crystal	symmetry	case	method	remark	result	lab value
monoclinic HfPtS₂Te₂	Pm	-	RPBE	-	computed band gap Eg 0.0 eV	-
monoclinic Hf₂TiN₂	P2/m	-	LDA	-	density of states N(E) averaged over approximately EF ± 0.4 eV 0.461 states/eV per atom	-
trigonal ordered Mg₀.₂₅Zn₀.₇₅S	P3m1	(112̄0)-oriented surface, 9.6 Å thick	PBE+D3(BJ)	-	computed smallest valence-to-conduction band gap at the same k-point 2.806 eV	Mg0.25Zn0.75S (alloy, P63mc): band gap 3.95 eV (film, 300 K, optical transmission)
monoclinic W₂Mo₂SeTe₇	Pm	Sb incorporated on the Te sublattice (site 5 of 7), 1 of 14 replaced	optB88-vdW	-	density of states N(E) averaged over approximately EF ± 0.4 eV 0.332 states/eV per atom	-
triclinic Ga₁₀AlInP₁₀As₂	P1	-	PBE	doubtful: it includes the strain energy of another functional's geometry	E_form -0.2 eV per atom	-
rutile SnO₂	P4₂/mnm	In incorporated on the Sn sublattice, 1 of 8 replaced	PBE	-	unit-cell edge length a 4.861 Å; lattice constant c 3.255 Å; average bond length at the dopant site (6 nearest neighbors) 2.167 Å; atomic volume change ΔΩ/Ω0 1.603 %	-
triclinic Sn₂SiGeO₈	P1	-	HSE06	doubtful: it includes the strain energy of another functional's geometry	SnSiO₄–SnGeO₄ mixing energy (C2 endmembers as reference) 4.573 meV/atom	-
tetragonal SrTiO₃	P4mm	neutral Sr vacancy, cell size N_atoms = 40	PBEsol+U	doubtful: the moment doesn't fit the electron count, so bands are partly filled on this k-mesh	net spin magnetisation per cell 1.384 μB; highest spin moment of any atom 0.077 μB	-